Calculated properties

1. monoclinic ordered Ge2.5Si0.5N4 [#6], neutral Ge vacancy (site 1 of 5), 28-atom supercell, referenced to the pure elements: PET-OMat-S (machine-learned potential) E_f 8.86 eV
2. hexagonal NbW2CN2 [#187], neutral W vacancy, cell size N_atoms = 24: DFT (LDA) average displacement of first-nearest-neighbor atoms away from the defect site 0.056 angstrom, greatest distance moved by any host atom 0.112 angstrom
3. monoclinic MgZnAl8Hf2N12 [#8]: DFT-PBE hole effective mass m_h* harmonically averaged over directions 1.418 mₑ
4. rhombohedral Hf2CN [#166], neutral N-on-C antisite, 28-atom supercell, referenced to the pure elements: DFT-PBE E_f -1.38 eV
5. LiAg3H4F8 [R-3m]: DFT-PBEsol cell volume per atom 12.4 Å^3/atom
6. trigonal CaZn2P2 [#164], neutral interstitial H atom, 30-atom supercell, referenced to the pure elements: DFT-PBEsol E_f 1.54 eV
7. trigonal TiS2 [#164], neutral S self-interstitial, cell size N_atoms = 27: PBE+D3(BJ) greatest distance moved by any host atom 0.426 angstrom
8. Ni3Ga2Sn2 [C2/m]: PET-OMat-S (machine-learned potential) K_0 90 GPa
9. ZnCr2O2Se2 [Cm], Bi substituting for Se (site 2 of 3), 1 in 8: DFT-PBEsol energy of substitution 2.03 eV
10. Zn3CdO4 [Pm-3m]: DFT-PBEsol K_0 172 GPa
11. rhombohedral Au5Sn [#155], neutral Au self-interstitial, cell size N_atoms = 24: DFT-PBEsol (remark: doubtful: the k-mesh, or the interpolation on it, may be too coarse) D(E) averaged from about 0.4 eV below to about 0.4 eV above E_F 0.254 states/eV per atom
12. rhombohedral InGaAl2O6 [#146]: GW (G₀W₀@PBE) theoretical band gap E_g 4.67 eV
13. TiZrC2 [P4/mmm], (110) surface, 20.5 Å film: DFT-PBE work function 4.03 eV
14. rhombohedral TlSbPBr [#160]: DFT-PBE (remark: doubtful: it includes the strain energy of another functional's geometry) formation energy per atom -0.28 eV atom⁻¹
15. orthorhombic Si4C3Ge [#38], B incorporated on the C sublattice (site 1 of 2), dopant: B, 8.33%: DFT-PBE D(E) averaged from about 0.4 eV below to about 0.4 eV above E_F 0.092 states/eV per atom
16. monoclinic ordered Hf0.5Ti0.5O2 [#12], neutral O vacancy (site 1 of 4), 36-atom supercell, referenced to the pure elements: MACE-MPA-0 (machine-learned potential) E_f 5.44 eV
17. monoclinic WMoSSe3 [#8], 2D sheet, layer count 2: GLLB-SC hole effective mass m_h* harmonically averaged over directions 1.370 mₑ
18. TaNb2 [Fmmm]: PET-OMat-S (machine-learned potential) cell volume per atom 18.3 Å^3/atom
19. (10-10)-oriented trigonal Al5GaAs6 surface [#157], 18.2 Å thick film: HSE06@PBE theoretical minimum direct band gap 2.245 eV
20. monoclinic Sn3GeSi2N8 [#5]: DFT-PBEsol theoretical largest eigenvalue gap in the neighborhood of the Fermi level 0.856 eV, theoretical electronic gap between occupied and empty levels 0.856 eV
21. rhombohedral Rb4Au7Sn2 [#166]: DFT-PBEsol cell volume per atom 29.8 Å^3/atom; vs experiment: volume = 29.88 Å³/atom (diffraction)
22. orthorhombic TaTi3Si4 [#47], As incorporated on the Si sublattice (site 2 of 2), dopant: As, 6.25%: DFT-PBE unit cell dimension a 3.599 angstrom, length of lattice vector b 4.499 angstrom, c lattice constant 7.511 angstrom, average distance from the impurity site to the 12 nearest atoms 2.868 angstrom, relative change in mean atomic volume 1.248 %
23. Be2B, (111) film, about 11 Å thick: RPBE work function 4.47 eV
24. hexagonal Y8BiSb3S6 [#187]: PET-OMat-S (machine-learned potential) formation energy per atom -1.48 eV atom⁻¹